Computed values

## intermetallic PtRhCu<sub>2</sub> (Fm-3m, No. 225)
TM results
volume per atom: 12.9 Å³/atom

## Sb<sub>3</sub>Se<sub>2</sub> (R-3m, No. 166), under biaxial strain of -3.6% in the (0001) plane, other dimensions fixed
SevenNet-l3i5 (machine-learned potential) results
lowest optical phonon frequency at Γ (imaginary shown as negative): 38.85 cm-1

## Na2In2SiGe3O12 (P1)
SevenNet-0 (machine-learned potential) results
remark: without LO-TO splitting
highest optical phonon frequency at Γ: 956 cm-1

## 3R-AlCuO<sub>2</sub>
HSE06 results
E<sub>form</sub>: -2.23 eV per atom

## Cd2MgZn3O6 (P1)
r²SCAN results
average electron effective mass: 0.18 m0

## Ca3As2P (P-62m), +0.75% uniaxial strain along [0001]
r²SCAN results
remark: doubtful: the gap is so narrow that the bands may be crossed or inverted
theoretical energy band gap: 0.13 eV

## S (P3221), +1.5% uniaxial strain along [0001]
r2SCAN+D3(BJ) results
volume per atom: 24.2 Å³/atom
experiment: unstrained S (Fddd): volume 25.76 Å³/atom (298 K, diffraction)

## Ti2HfC (P63/mmc)
PET-OMAD-S (machine-learned potential) results
incompressibility: 121 GPa